First-principles data

PBE+D3(BJ) predicts that FeTaP2I2 (P-6m2) (+0.8% biaxial strain in the (0001) plane) has a cell volume per atom of 20.7 A^3/atom. MS2 predicts that HfO$_{6}$RuSr$_{2}$ (#123) (under an applied pressure of 10 GPa) has a cell volume per atom of 12.3 A^3/atom. PET-OMat-S (machine-learned potential) predicts that Ag$_{3}$Cd (#194) (uniaxial strain ε = +2% along [11-20]) has a strain-induced change in total energy of 1.098 meV per atom and a uniaxial stress (+ tensile, − compressive) of 0.865 GPa. Experimentally, unstrained ZrO2 (phase not stated) has a density of 6.1 g/cm³ (ceramic, approximate value). GGA-PBEsol gives rutile-type ZrO2 (P42/mnm) (-1.5% biaxial strain in the (001) plane) a cell length a of 4.781 Å, a c lattice constant of 3.277 Å, a crystal density of 5.464 g/cm3, a nearest-neighbor distance averaged over all atoms of 2.071 Å, a shortest Zr nearest-neighbour distance of 2.071 Å and a distance from Zr to its farthest first-shell neighbor of 2.097 Å. PBE+rVV10L predicts that NbS$_{3}$SeSn (#156) has a density of electronic states g(E) within roughly 0.2 eV on either side of the Fermi level of 0.371 states/eV per atom. When ClFSr (P4/nmm) is measured, the volume is 19.74 Å³/atom (diffraction). r²SCAN gives matlockite-type ClFSr a cell volume per atom of 19.8 A^3/atom. GGA-PBEsol gives LiNaNbO$_{6}$Ta (#146) a theoretical minimum direct band gap of 3.147 eV. When Co2MnSi (Fm-3m) is measured, the ordered moment is 3.57 μB (Heusler, for Mn). GGA-PBE predicts that Heusler Co$_{2}$MnSi (#225) has a density of electronic states g(E) within roughly 0.2 eV on either side of the Fermi level of 0.307 states/eV per atom, a Fermi-surface average of v$_{F}$ of 5.157 10⁵ m/s, a DOS spin polarization near E$_{F}$ of 99.80 %, a maximum local spin moment of 2.990 μ_B, a direction-averaged Drude plasma frequency of 4.578 eV and a ρ × λ (directional average) of 12.99 10⁻¹⁶ Ω m². r²SCAN gives cubic CaO$_{3}$V (#221) (under an applied pressure of 12 GPa) a density of electronic states g(E) within roughly 0.2 eV on either side of the Fermi level of 0.304 states/eV per atom and a DOS spin polarization near E$_{F}$ of 40.08 %. HSE predicts that GaO$_{3}$Sc (#8) has a theoretical minimum direct band gap of 4.608 eV. LDA gives SnGe4Si7 (Cm) (+1.5% uniaxial strain along [010]) a m$_{e}$* of 0.28 m_e. GGA-PBEsol gives As$_{2}$CoV (#31) a density of electronic states g(E) within roughly 0.2 eV on either side of the Fermi level of 0.630 states/eV per atom, a DOS spin polarization near E$_{F}$ of 2.67 % and a maximum local spin moment of 1.025 μ_B.